Computed values

We ran rVV10 on NbWSSe3 (Pmn21) and found that its volume is 21.4 Å³ per atom. When SbSe2 (R-3m) is calculated with r2SCAN+D3(BJ), the volume is 26.6 Å³ per atom. When BaMgAg (Fmmm) is calculated with PET-OMat-S (machine-learned potential), the volume is 31.6 Å³ per atom. When LaAgO (P4/nmm) is calculated with GGA-PBEsol, the volume is 20.5 Å³ per atom. When PdRhNi2AsP (P4mm) is calculated with r2SCAN-L, the volume is 13.2 Å³ per atom. We ran PET-MAD-S 1.6 (machine-learned potential) on AgIr2Cu21 (P2/m) and found that its volume is 12.0 Å³ per atom. We ran r2SCAN meta-GGA on Ca3LaGe2 (Pmc21) and found that its volume is 28.5 Å³ per atom. We ran SG4 on HfTa4C4 (I4/m) and found that its volume is 12.3 Å³ per atom. When CoGa2Al6 (Immm) is calculated with MACE-MPA-0 (machine-learned potential), the volume is 17.1 Å³ per atom. We ran GAM on Ta2RhCo (Pmmm) and found that its volume is 15.1 Å³ per atom. We ran TM on YVSe4 (I41/a) and found that its volume is 24.7 Å³ per atom. When Mg4CdBeS3Te3 (Cm) is calculated with WC, the volume is 25.7 Å³ per atom. We ran Stillinger-Weber (force field) on Zn2Cd4S5Se (P1) and found that its volume is 23.6 Å³ per atom. When Hf8MoW3Pb4 (I4/mmm) is calculated with r2SCAN meta-GGA, the volume is 20.4 Å³ per atom. We ran PET-OMAD-S (machine-learned potential) on LiAlH4 (I41/a) and found that its volume is 8.4 Å³ per atom. When LiAlH4 (P21/c) is measured, the volume is 11.47 Å³/atom (diffraction). When Pd2CoNiSb8 (P-1) is calculated with HSE06 hybrid DFT, the volume is 21.3 Å³ per atom.